Simulation summary

We ran DFT-HSE06 on K4Hf5O12 in P-3m1 and found that its atomic volume is 14.4 Å³ per atom. When Sc2BiSe in P-6m2 is calculated with DFT-r2SCAN, the atomic volume is 24.2 Å³ per atom. When Ga4GeSb2Te in I-42m is calculated with HSE06+D3, the atomic volume is 26.6 Å³ per atom. We ran DFT-r2SCAN on LaRuSi in P4/nmm and found that its atomic volume is 21.6 Å³ per atom. Experiment gives it a volume of 20.92 Å³/atom (diffraction).